First-principles data

formula  space group  case  theory  remark  result  lab value
ordered Cd0.25Zn0.75O  Pm, #6  -  GGA-PBEsol  -  calculated band gap 0.27 eV  Cd0.25Zn0.75O (alloy, P63mc): band gap 2.46 eV (film, near-band-edge luminescence)
Cd4ZnTe5  Imm2  (100) surface, 6.9 Å film  GGA-PBE  -  ionization energy 5.28 eV  -
Pt2GeSi  Pmc21  (010) surface, 18.1 Å film  rev-vdW-DF2  -  surface energy 1.88 J/m2  -
rock-salt ZrN  Fm-3m  -  GGA-PBEsol  -  volume 11.8 Å³/atom  volume 11.99 Å³/atom (diffraction)
ordered Mg0.25Zn0.75O  P3m1, #156  substitutional iron impurity at the zinc site (site 2 of 3), 1/12 substitution  GGA-PBEsol  -  lattice constant a 3.255 Å; lattice constant c 10.38 Å; mean distance from the doped site to its 4 nearest neighbours 1.958 Å; change in volume per atom 0.360 %  -
Si6Ge3CSn2  P1, #1  neutral germanium-site vacancy (next to 1 C), pure-element reservoirs, 36-atom supercell  MACE-MPA-0 (machine-learned potential)  -  defect formation energy 0.77 eV  -
Mo2S2SeTe  Pm  sheet, 2 layers  r2SCAN+rVV10  doubtful  electron affinity 3.65 eV  -
beta-cobalt metal  -  zinc on a lattice site, 1/27 substitution  PET-OMat-S (machine-learned potential)  -  substitution energy -0.02 eV  -
indium gallium oxide InGaO3  R32, #155  neutral indium-site vacancy, 40-atom simulation cell  GGA-PBEsol  -  mean outward shift of the defect site's first shell of neighbours 0.145 Å; largest shift of a host atom 0.402 Å  -
BaCdSbF(100)  P4/nmm, #129  4.6 Å thick film  r2SCAN+D3(BJ)  doubtful: it includes the strain energy of another functional's geometry  surface energy 0.64 J/m2  -
In2Sb2SeTe5  Cm  -  GGA-PBE  -  lattice constant a 20.84 Å; lattice constant b 4.351 Å; lattice constant c 7.409 Å; density 5.892 g/cm³; mean distance to the nearest neighbour 2.874 Å; β of the conventional cell 93.12 °  -
niobium tungsten molybdenum silicide NbW2MoSi8  Cmmm, #65  substitutional gallium impurity at the silicon site (next to 3 Nb, 5 Si and 2 W), with 3.12% gallium  r²SCAN  doubtful: the average over energy may be far from the value at the Fermi level itself, and can even change the other way  density of states within about 0.4 eV of the Fermi level 0.236 states/eV per atom  -
barium aluminum telluride BaAl2Te4  I422, #97  (100) surface plane, 4.2 Å thick film  rev-vdW-DF2  -  electron affinity 3.30 eV  -
YAlInN3  P3m1  -  GGA-PBE  -  calculated band gap 1.56 eV  -
ruthenium cobalt silicide RuCoSi4  C2/m, #12  -  MACE-MPA-0 (machine-learned potential)  without LO-TO splitting  top optical phonon 359 cm-1  -
rock-salt tantalum(IV) carbide(110)  -  7.9 Å thick film  GGA-PBE  -  mean distance to the nearest neighbour 2.154 Å; distance between the film's outermost nuclei 6.346 Å; shortest distance between two atoms 2.095 Å  -